{"formula": "TiCoGe2Si2", "sg": "R3m", "xc": "GGA-PBEsol", "lowest zone-center optical phonon frequency (negative if imaginary) [1/cm]": 145.1, "e-ph resistivity at 300 K (I ∥ ab) [μΩ·cm]": 27.81, "e-ph resistivity at 300 K (I ∥ c) [μΩ·cm]": 21.84, "electron-phonon coupling parameter": 0.309, "mean free path le of conduction electrons at 300 K [nm]": 7.270}
{"formula": "Ni2AuAl", "sg": "P4/mmm", "xc": "GGA-PBEsol", "elastic modulus C44 [GPa]": 127.1, "isotropically averaged Drude plasma energy [eV]": 2.740, "Drude plasma frequency for light polarized in the basal plane [eV]": 2.475, "c-axis Drude plasma frequency [eV]": 3.203, "directionally averaged resistivity–mean free path product [10⁻¹⁶ Ω m²]": 29.88, "product of resistivity and electron mean free path in the ab plane [10⁻¹⁶ Ω m²]": 34.48}
{"formula": "BCl", "sg": "P42/nmc", "case": "at 1 GPa", "measured": "BCl (P42/nmc) at ambient pressure: volume = 22.29 Å³/atom (diffraction)", "xc": "DFT-LDA", "mean atomic volume [Å^3/atom]": 17.6}
{"formula": "InZr2Ti", "sg": "P4/mmm", "xc": "GGA-PBEsol", "remark": "without LO-TO splitting", "highest optical phonon frequency at Γ [1/cm]": 253}
{"formula": "SnGe2C", "sg": "R3m", "case": "(0001) in-plane biaxial strain of +2%, no out-of-plane cell relaxation", "xc": "r²SCAN", "mean nearest-neighbour (NN) spacing [Å]": 2.186, "minimum first-shell coordination distance d_min of Ge [Å]": 2.004, "largest Ge–ligand distance in the first coordination shell [Å]": 2.657}
{"formula": "Ti2WSi2", "sg": "P4/mbm", "xc": "DFT-LDA", "mean atomic volume [Å^3/atom]": 14.1}
{"formula": "CrGe2", "sg": "I4/mmm", "case": "cell parameters taken from CrSi2", "xc": "r2SCAN+SOC", "computed band gap [eV]": 0.00}
{"formula": "NbTaAl6", "sg": "C2/m", "xc": "GGA-PBEsol", "remark": "without LO-TO splitting", "highest optical phonon frequency at Γ [1/cm]": 370}
{"formula": "HgCdSn2Se4", "sg": "C2/m", "xc": "GGA-PBEsol", "formation energy per atom [eV per atom]": -0.37}
{"formula": "Cs2SrSn2S4", "sg": "C2/m", "xc": "HSE", "frequency of the highest optical mode at Γ in the computed cell [1/cm]": 300.2}
{"formula": "MgCdZn2O4", "sg": "I-4m2", "case": "+3% (001) biaxial strain", "xc": "r²SCAN", "ε⊥ (normal to the (001) plane) [%]": -2.643}
{"formula": "SrAuZn2Sn", "sg": "I4mm", "xc": "AM05", "mean density of states in a window of roughly ±0.2 eV centred on EF [states/eV per atom]": 0.366}
{"formula": "La2RhAuC", "sg": "P4/mmm", "xc": "r2SCAN+D3(BJ)+SOC", "mean density of states in a window of roughly ±0.2 eV centred on EF [states/eV per atom]": 0.435}
{"formula": "Ti2ZrSnS8", "sg": "Cm", "xc": "HSE06+D3(BJ)", "remark": "doubtful: the cell and its end members may not have kept one structure", "ΔH_mix relative to TiSnS4 (P3m1) and TiZrS4 (P3m1) [meV per atom]": 34.32}
{"formula": "Na2MgSiSe4", "sg": "I-42m", "xc": "GGA-PBEsol", "elastic modulus C13 [GPa]": 14.78, "elastic modulus C33 [GPa]": 90.38, "elastic modulus C44 [GPa]": 10.55, "VRH Poisson's ratio": 0.310, "polycrystalline P-wave velocity [km s⁻¹]": 3.559, "shear sound speed (polycrystalline) [km s⁻¹]": 1.868}
{"formula": "L12 Ni3Pd", "xc": "GGA-PBEsol", "lowest zone-center optical phonon frequency (negative if imaginary) [1/cm]": 170.9}
{"formula": "NbTa2W3", "sg": "P4/mmm", "xc": "r2SCAN+SOC", "formation energy per atom [eV per atom]": -0.07}
{"formula": "Zn4SeTe3", "sg": "Amm2", "xc": "PET-OMAD-S (machine-learned potential)", "bulk modulus K [GPa]": 51}
{"formula": "Co3CuAl2", "sg": "P4mm", "case": "+1.5% biaxial strain in the (001) plane", "xc": "r²SCAN", "net spin moment [μB/atom]": 0.66}
{"formula": "SnSi5N8", "sg": "Pm", "xc": "PET-MAD-S 1.6 (machine-learned potential)", "mean atomic volume [Å^3/atom]": 11.3}
{"formula": "ZnP2", "sg": "P63/mmc", "xc": "r²SCAN", "remark": "without LO-TO splitting", "highest optical phonon frequency at Γ [1/cm]": 397}
{"formula": "SrAc2S2H4", "sg": "I4/mmm", "xc": "SOGGA", "formation energy per atom [eV per atom]": -1.24}
{"formula": "Nb2Ni4Al3Ge3", "sg": "I4/mmm", "case": "at 5 GPa", "xc": "r2SCAN+rVV10", "mean density of states in a window of roughly ±0.4 eV centred on EF [states/eV per atom]": 0.308}
{"formula": "AlB4N5", "sg": "I-4", "case": "at 6 GPa", "xc": "GGA-PBEsol", "mean atomic volume [Å^3/atom]": 6.6}
{"formula": "In2Te", "sg": "R-3m", "case": "at 8 GPa", "xc": "HISS+SOC", "mean atomic volume [Å^3/atom]": 25.8}
{"formula": "Cs2AgI", "sg": "R3m", "xc": "revTPSS", "remark": "doubtful: it includes the strain energy of another functional's geometry", "formation energy per atom [eV per atom]": -0.65}
{"formula": "Ag3HF2", "sg": "P-3m1", "case": "cell parameters taken from Na3HF2", "xc": "MS0", "mean density of states in a window of roughly ±0.2 eV centred on EF [states/eV per atom]": 0.073}
{"formula": "AlGaSe5", "sg": "I-4", "xc": "PBEsol+D3(BJ)", "remark": "without LO-TO splitting", "highest optical phonon frequency at Γ [1/cm]": 377}
{"formula": "CaPt3Ga4", "sg": "P4/mmm", "xc": "PET-OMAD-S (machine-learned potential)", "mean atomic volume [Å^3/atom]": 18.2}
{"formula": "Hf2Ti2O", "sg": "P4/mmm", "case": "+2% uniaxial strain along [110]", "xc": "HSEsol", "remark": "without LO-TO splitting", "highest optical phonon frequency at Γ [1/cm]": 509}
{"formula": "RhPt", "sg": "P4/nmm", "xc": "r²SCAN", "mean density of states in a window of roughly ±0.2 eV centred on EF [states/eV per atom]": 1.568, "mean Fermi velocity ⟨vF⟩ [10⁵ m/s]": 3.577, "isotropically averaged Drude plasma energy [eV]": 7.460, "Drude plasma frequency for light polarized in the basal plane [eV]": 7.825, "c-axis Drude plasma frequency [eV]": 6.670, "directionally averaged resistivity–mean free path product [10⁻¹⁶ Ω m²]": 4.591}
{"formula": "Cd3SnS3Se", "sg": "R3m", "xc": "DFT-LDA", "remark": "doubtful: it includes the strain energy of another functional's geometry", "formation energy per atom [eV per atom]": -0.54}